1. SrO2 (strontium oxide) [Cmcm], Y substitutional on Sr (Y_Sr), 1/12 substitution: HISS calculated widest gap near the Fermi level 4.054 eV, calculated gap between filled and empty levels 4.054 eV, net spin moment of the cell 1 μB, largest spin moment on one atom 0.508 μB
2. Sr2AlNbO6 [Fm-3m], Na substituting for Sr, 7.14% Na: HSE06 hybrid DFT (remark: doubtful: differences from other cells or methods may come from unequal k-meshes, smearings or other settings) calculated widest gap near the Fermi level 4.510 eV
3. PbTi3O7 (lead titanium oxide) [P2_1/m], Ag substitutional on Pb (Ag_Pb), 1/4 substitution: PBEsol0 (remark: doubtful) calculated widest gap near the Fermi level 1.726 eV
4. CdSiP2 [I-42d]: HSE06 hybrid DFT calculated widest gap near the Fermi level 2.026 eV, calculated gap between filled and empty levels 2.026 eV [expt.: band gap 2.3 eV (chalcopyrite)]
5. MgZnO2 (magnesium zinc oxide) [Cmmm]: HLE17 calculated widest gap near the Fermi level 3.143 eV, calculated gap between filled and empty levels 3.143 eV [expt.: Mg0.5Zn0.5O (alloy): band gap 4.5 eV (film)]
6. RbBe4As3 [P4/mmm]: PBE0 calculated widest gap near the Fermi level 1.688 eV, calculated gap between filled and empty levels 1.688 eV
7. CaTa2O6 (calcium tantalum oxide) [C2/m], neutral O interstitial (O_i), 36-site supercell: revPBE0 calculated widest gap near the Fermi level 6.055 eV, calculated gap between filled and empty levels 6.055 eV [expt.: undoped CaTa2O6 (phase not stated): band gap 4.0 eV]
8. Al3In3PAs5 [Pm]: GAM calculated widest gap near the Fermi level 0.798 eV, calculated gap between filled and empty levels 0.798 eV
9. RbKMgH4 (rubidium potassium magnesium hydride) [I4mm], neutral K interstitial (K_i), 63-site supercell: HSE06 hybrid DFT (remark: doubtful: the k-mesh, or the interpolation on it, may be too coarse) calculated widest gap near the Fermi level 4.064 eV
10. Sn5O6 (tin oxide) [P2_1/c], Se substitutional on O (Se_O) (site 2 of 3), 1/24 substitution: rVV10 calculated widest gap near the Fermi level 1.690 eV, calculated gap between filled and empty levels 1.690 eV
11. AlIn3PSb3 [Pmm2], neutral P interstitial (P_i), 32-site supercell: r²SCANh calculated widest gap near the Fermi level 0.640 eV, calculated gap between filled and empty levels 0.640 eV, net spin moment of the cell 1 μB, largest spin moment on one atom 0.229 μB
12. Li4SeO5 [C2/c], S substitutional on Se (S_Se), 1/4 substitution: SCAN calculated widest gap near the Fermi level 3.110 eV, calculated gap between filled and empty levels 3.110 eV
13. CdMgSSe [Pmc2_1], Sb substitutional on Se (Sb_Se), 1/8 substitution: DD-r²SCANH calculated widest gap near the Fermi level 1.943 eV, calculated gap between filled and empty levels 1.943 eV, net spin moment of the cell 1 μB, largest spin moment on one atom 0.388 μB
14. RbAgHgSe2 [C2/m], Mg substituting for Ag, 1 in 6: HSE06 hybrid DFT calculated widest gap near the Fermi level 0.848 eV, calculated gap between filled and empty levels 0.000 eV
15. Ga3In5P6Sb2 [Fmm2], Mg substitutional on In (Mg_In) (next to 4 P), 1/10 substitution: HSE06 hybrid DFT calculated widest gap near the Fermi level 1.152 eV, calculated gap between filled and empty levels 0.000 eV
16. HgMgSi2As4 [I-4], Sb substitutional on Si (Sb_Si) (site 2 of 2), 1/16 substitution: HSE06 hybrid DFT calculated widest gap near the Fermi level 1.179 eV, calculated gap between filled and empty levels 0.000 eV
17. B1 ZnO, Ca substitutional on Zn (Ca_Zn), 12.5% Ca-doped: EV93 calculated widest gap near the Fermi level 1.217 eV, calculated gap between filled and empty levels 1.217 eV [expt.: undoped ZnO (P63mc): band gap 3.37 eV (300 K)]
18. In6NP5 [Pmm2], Ge substituting for In (site 4 of 4), 1 in 12: HSE06 hybrid DFT calculated widest gap near the Fermi level 0.241 eV, calculated gap between filled and empty levels 0.000 eV
19. ZnTiF6 (zinc titanium fluoride) [R-3], Cd substitutional on Zn (Cd_Zn), 1/4 substitution: r²SCAN+D3(BJ)-ATM calculated widest gap near the Fermi level 4.630 eV, calculated gap between filled and empty levels 4.630 eV
20. Sn3GeO8 [C222], neutral Sn-site vacancy (V_Sn) (site 1 of 2), 36-site supercell: HSE06 hybrid DFT calculated widest gap near the Fermi level 1.015 eV, calculated gap between filled and empty levels 0.616 eV, net spin moment of the cell 4 μB, largest spin moment on one atom 0.792 μB
21. Sr2SnO4 (strontium tin oxide) [Cmce], As substitutional on O (As_O) (4-fold site), 1/16 substitution: r2SCAN meta-GGA calculated widest gap near the Fermi level 0.909 eV, calculated gap between filled and empty levels 0.327 eV [expt.: undoped Sr2SnO4 (Cmce): optical gap 4.6 eV (roughly, at an unstated temperature, by optical absorption)]
22. CuMoO4-III [P-1], Cl substituting for O (next to 1 Cu and 2 Mo), 12.5% Cl: HISS (remark: not the ground state; doubtful) calculated widest gap near the Fermi level 1.594 eV
23. Cs2SnSb2 (cesium tin antimonide) [C2/c], Si substitutional on Sb (Si_Sb), 1/12 substitution: HSE06 hybrid DFT calculated widest gap near the Fermi level 0.943 eV, calculated gap between filled and empty levels 0.943 eV, net spin moment of the cell 1 μB, largest spin moment on one atom 0.370 μB
24. Ba2ZnO3 (barium zinc oxide) [C2/c], S substitutional on O (S_O) (site 3 of 4), 1/12 substitution: r²SCAN0 calculated widest gap near the Fermi level 5.269 eV, calculated gap between filled and empty levels 5.269 eV
25. RbZnI3 (rubidium zinc iodide) [C2/m], neutral I interstitial (I_i), 30-site supercell: r²SCAN+D3(BJ) calculated widest gap near the Fermi level 2.282 eV, calculated gap between filled and empty levels 0.830 eV
26. double perovskite TaAlSr2O6 [Fm-3m], Ga substitutional on Al (Ga_Al), 1/4 substitution: RS-DDH calculated widest gap near the Fermi level 6.052 eV, calculated gap between filled and empty levels 6.052 eV
27. Cs2RbInI4 [P2/m], neutral Cs-on-Rb antisite, 32-atom cell: HSEsol calculated widest gap near the Fermi level 3.625 eV, calculated gap between filled and empty levels 3.625 eV
28. VInO4-I: r2SCAN meta-GGA calculated widest gap near the Fermi level 3.352 eV, calculated gap between filled and empty levels 3.352 eV
29. MgCd2Zn3Se6 (magnesium cadmium zinc selenide) [P3m1], neutral Mg-on-Cd antisite defect (Mg_Cd) (site 1 of 2), 36-site supercell: DD-RSH-CAM calculated widest gap near the Fermi level 2.445 eV, calculated gap between filled and empty levels 2.445 eV
30. HfGeO4 [C2/c]: HSE06 hybrid DFT calculated widest gap near the Fermi level 6.181 eV, calculated gap between filled and empty levels 6.181 eV
31. Cs3RbCu2P2 (cesium rubidium copper phosphide) [Pm], neutral Cu-on-P antisite defect (Cu_P) (10-fold site), 32-site supercell: DD-r²SCANH calculated widest gap near the Fermi level 1.252 eV, calculated gap between filled and empty levels 1.252 eV
32. Rb2KAs (rubidium potassium arsenide) [P6_3/mmc]: HSE12 calculated widest gap near the Fermi level 0.675 eV, calculated gap between filled and empty levels 0.675 eV